Simulation summary

Formula	Space group	System	Theory	Remark	Result	observed
D022 Pt3V	No. 139	-	revPBE+D3	-	formation energy -0.5 eV/atom	formation enthalpy = -110 kJ/mol (direct synthesis calorimetry at 1473 K)
chalcopyrite cadmium tin arsenide	-	-	SCAN	-	longitudinal speed of sound 3.98 km/s; transverse speed of sound 2.13 km/s; Debye temperature 231 K	transverse speed of sound = 2.06 km/s, Debye temperature = 234.4 K (T to 0 K)
Pb3Bi(PO4)3	Cc	-	DFT-r2SCAN	-	lattice constant a 10.427 Å; lattice constant b 14.722 Å; lattice constant c 9.016 Å; cell angle β 125.27 degrees	-
Cr2SiO4 (chromium(II) orthosilicate)	No. 70	-	r2SCAN+D4	-	spin moment of Cr 2.88 μB	-
CdI2-type hafnium ditelluride	-	-	RPBE	it relaxed far from the starting structure	lattice constant a 4.044 Å; lattice constant c 9.075 Å	a = 3.949, c = 6.651 Å (octahedral, metal-rich sample)
A15 triniobium tin	-	-	BEEF-vdW	-	lattice constant a 5.326 Å	a = 5.293 Å (cubic A15, 300 K, X-ray powder diffraction)
MoF5 (molybdenum pentafluoride)	No. 12	-	DFT-PBE	it relaxed far from the starting structure	lattice constant a 10.497 Å; lattice constant b 14.817 Å; lattice constant c 6.118 Å; cell angle β 86.77 degrees	a = 9.65, b = 14.245, c = 5.31 Å (293 K, powder XRD, on the paper's own axes)
Ti5Ge3	No. 193	-	RPBE	-	spin moment of Ti 0.00 μB	-
orthorhombic Fe2CuS3	-	-	HSE06+D3	D3 may have made this false	calculated least direct gap 1.98 eV	-
AgInTe2	I-42d	on the r2SCAN+rVV10 structure	r2SCAN+rVV10 with independent particles and G0W0's gap	at long wavelengths	refractive index 3.00	refractive index = 3.4 (chalcopyrite)
K2NiF4-type distrontium ruthenate	-	-	r2SCAN+rVV10	-	elastic constant C33 268 GPa; elastic constant C44 65.1 GPa; elastic constant C66 60.6 GPa	C33 = 257.2 GPa (tetragonal layered perovskite, single crystal, 4 K, resonant ultrasound spectroscopy), C44 = 69.5 GPa (tetragonal layered perovskite, single crystal, 4 K, resonant ultrasound spectroscopy), C66 = 61.2 GPa (300 K, resonant ultrasound spectroscopy)
tetragonal dimolybdenum nitride	-	-	LAK	-	volume 12 Å³/atom	volume = 11.76 Å³/atom (diffraction)
Cr23C6	Fm-3m	-	DFT-HSE06	-	formation energy 0.2 eV/atom	formation enthalpy = -328.4 kJ/mol, or -0.1174 eV/atom (cubic, 298 K)
cubic perovskite rubidium cobalt fluoride	-	-	RPBE	-	lattice constant a 4.267 Å	a = 4.127 Å
Nb5Ge3	I4/mcm	-	revPBE+D3	-	volume 16 Å³/atom	-
1T-titanium diselenide	No. 164	-	DFT-r2SCAN	the same as without the splitting, since it is a metal in r²SCAN	highest phonon at Γ with LO-TO splitting 298 cm⁻¹	-